Computed values

Ru4NbHfTi2 in P4/mmm
functional: HSEsol+SOC
volume: 15 Å³/atom

SiBiS3 in P-31m
functional: DFT (LDA)
remark: without LO-TO splitting
highest zone-center phonon: 583 cm-1

V2SiO5 in I41/amd, -4.5% uniaxial strain along [001], other dimensions held
functional: MACE-MPA-0 (machine-learned potential)
lowest optical phonon at the zone centre (negative if imaginary): 75.32 cm⁻¹

K2Li2TiSe4 in C222, on the lattice of K2Li2TiTe4
functional: PBEsol+DMFT
calculated band gap: 2.2 eV

In7N2P4As in R3m, uniaxially strained by -2.25% along [11-20], zero transverse strain
functional: DFT-HSE06
calculated smallest direct gap: 0.259 eV
energy relative to the unstrained cell: 4.298 meV/atom
uniaxial stress, positive in tension: -2.963 GPa

Rb2NaInCl4 in P2/m
functional: DFT-PBEsol
remark: without LO-TO splitting
highest zone-center phonon: 164 cm-1

Co5AlTa2 in C222, uniaxial strain ∥ [100]: +1.2%
functional: DFT-r2SCAN
volume: 13 Å³/atom

Zn4RuTi3 in P4/mmm
functional: MACE-MPA-0 (machine-learned potential)
shear modulus (Hill average): 47.46 GPa
Young's modulus (Hill average): 123.4 GPa
elastic constant C11: 168.2 GPa
elastic constant C12: 67.73 GPa
elastic constant C13: 80.78 GPa
elastic constant C33: 131.5 GPa

MoTa3Si2 in Cmmm
functional: DFT-r2SCAN
formation energy: -0.2 eV/atom

Rh3Y2Ge in R-3m
functional: MACE-MPA-0 (machine-learned potential)
volume: 18 Å³/atom

antiperovskite InCo3N
functional: DFT-r2SCAN
remark: without LO-TO splitting
highest zone-center phonon: 545 cm-1

Hg4ZnMgSe4Te2 in Cm
functional: PET-MAD-S 1.6 (machine-learned potential)
volume: 30 Å³/atom

ordered Hf0.5Ti0.5PdCuAl in P-4m2
functional: DFT-HSE06
calculated band gap: 0.0 eV

BaPd2As2 in P4/mmm
functional: DFT-PBEsol
lowest optical phonon at the zone centre (negative if imaginary): 81.00 cm⁻¹
resistivity from phonons at 300 K (in the basal plane): 33.74 μΩ cm
resistivity from phonons at 300 K (along c): 68.63 μΩ cm
electron-phonon coupling constant λ: 0.711
electrons' mean free path at 300 K: 5.848 nm

GaAl2Ag3S6 in P31m
functional: MGGAC
remark: doubtful
electron effective mass: 0.47 m_e

CdSnSeTe in Pmn21
functional: DFT (LDA)
volume: 26 Å³/atom

LaZnGa2 in P4/mmm
functional: DFT-HSE06
bulk modulus: 60 GPa

delafossite TaCuN2, in the NaTaN2 lattice
functional: DFT-PBEsol
hole mass (harmonic mean over directions): 0.916 m_e

ordered ScTa0.5Nb0.5Ge in P-4m2
functional: optB86b-vdW
density of states within about 0.2 eV of the Fermi level: 0.963 states/eV per atom

Ti2Lu2O7 in C2/m
functional: DFT-HSE06
shortest distance from Lu to its first shell of neighbours: 2.171 Å
longest distance from Lu to its first shell of neighbours: 2.257 Å

Al4NiLaGe2 in R-3m
functional: MACE-MPA-0 (machine-learned potential)
lowest optical phonon at the zone centre (negative if imaginary): 67.34 cm⁻¹

BeO2 in Pa-3
functional: DFT-HSE06
volume: 6 Å³/atom

chalcopyrite CdGeAs2 in I-42d, [001]–[110] shear strain: +3.6%
functional: B1WC
calculated band gap: 0.4 eV
measured: unstrained CdGeAs2 (I-42d): band gap = 0.57 eV

ordered CGe0.5Si3.5 in R3m
functional: SOGGA
remark: doubtful: it includes the strain energy of another functional's geometry
formation energy: 0.3 eV/atom